r²SCAN+U+rVV10 predicts that monoclinic vanadium fluoride VF₄ [P2₁/c] has a calculated E_gap of 2.12 eV.

DFT-HSE06 predicts that triclinic rubidium thallium sulfide Rb₂Tl₈S₅ [P1] has a calculated E_gap of 1.10 eV.

DFT-HSE06 predicts that orthorhombic Ge₃N₄ [Cmmm] has a calculated E_gap of 1.28 eV.

r²SCAN+rVV10 predicts that rhombohedral S [R3̄] has a calculated E_gap of 2.10 eV. Measurements on S (Fddd) find a band gap of 2.6 eV (300 K).

an optimally tuned hybrid with spin-orbit coupling predicts that tetragonal RbBF₄ [I4₁/amd] has a calculated E_gap of 14.22 eV.

DFT-r2SCAN predicts that orthorhombic SnClF [Pnma] has a calculated E_gap of 3.77 eV.

DFT-HSE06 gives NaLiWO4 [I212121] a calculated E_gap of 6.44 eV.

DFT-HSE06 gives trigonal radium barium chloride Ra₂BaCl₆ [P3̄m1] a calculated E_gap of 6.60 eV.

HSE06 with spin-orbit coupling gives orthorhombic lithium aluminum selenide LiAlSe₂ [Pna2₁] a calculated E_gap of 4.08 eV. In experiments on it, the band gap is 3.6 eV (powder, optical band gap).

DFT-HSE06 gives Cd2(CN2)F2 [P2/m] a calculated E_gap of 3.17 eV.

DD-r²SCANH with spin-orbit coupling gives triclinic NaGaSe₂S₂ [P1] a calculated E_gap of 2.49 eV.

DFT-HSE06 gives rhombohedral bismuth aluminum oxide Bi₃AlO₆ [R3] a calculated E_gap of 3.20 eV.

DFT-r2SCAN gives Cd2Fe(CN)6 [P-31m] a calculated E_gap of 3.16 eV.

DFT-r2SCAN gives Ba3EuBr4F4 [P4mm] a calculated E_gap of 1.31 eV.

DD-r²SCANH with spin-orbit coupling predicts that hexagonal sodium arsenide Na₃As [P6₃cm] has a calculated E_gap of 1.07 eV.

DFT-r2SCAN predicts that monoclinic GdMg₈Cu intermetallic [C2/m] has a calculated E_gap of 0.00 eV.

HSEsol gives pyrite PtP₂ a calculated E_gap of 1.85 eV.

DFT-r2SCAN gives orthorhombic LiInS₂ a calculated E_gap of 2.76 eV. As measured, it has a band gap of 3.72 eV (orthorhombic wurtzite-type (beta-NaFeO2 type), single crystal, 80 K, optical absorption edge).

r²SCANh predicts that monoclinic LiBeB₃N₄ [Pm] has a calculated E_gap of 4.78 eV.

HSEsol gives monoclinic CuSe₂Br [P2₁/c] a calculated E_gap of 1.99 eV.

r²SCAN+D4 gives orthorhombic Ag₂BiTeI₃ [Amm2] a calculated E_gap of 1.63 eV.

DFT-r2SCAN gives trigonal copper scandium selenide CuScSe₂ [P3m1] a calculated E_gap of 0.86 eV.

DFT-r2SCAN gives orthorhombic YNiAl₃ intermetallic [Pnma] a calculated E_gap of 0.00 eV.

r²SCAN+rVV10 gives CrReO4 [C2/m] a calculated E_gap of 0.00 eV.

DFT-r2SCAN predicts that chalcopyrite TlAgTe₂ has a calculated E_gap of 0.00 eV. Experiment gives TlAgTe2 (phase not stated) a band gap of 0.6 eV.

DFT-r2SCAN gives tetragonal SrB₃O₅Cl [P4̄2₁m] a calculated E_gap of 5.04 eV.

DFT-HSE06 gives tetragonal Co₂SeI₂ [I4̄m2] a calculated E_gap of 2.35 eV.

DFT-HSE06 gives monoclinic Nb(BO₃)(TeO₃) [Pc] a calculated E_gap of 4.49 eV.

DFT-HSE06 gives tetragonal KAg₂SbS₄ [I4̄2m] a calculated E_gap of 1.27 eV.

DFT-HSE06 gives hexagonal magnesium aluminum phosphide MgAl₂P₂ [P6₃/mmc] a calculated E_gap of 0.26 eV.

HSEsol gives γ-CuBr [F4̄3m] a calculated E_gap of 2.08 eV. Experiment gives it a band gap of 2.91 eV (zinc blende, 300 K).

DFT-r2SCAN gives Ba3BiAs [R3c] a calculated E_gap of 1.05 eV.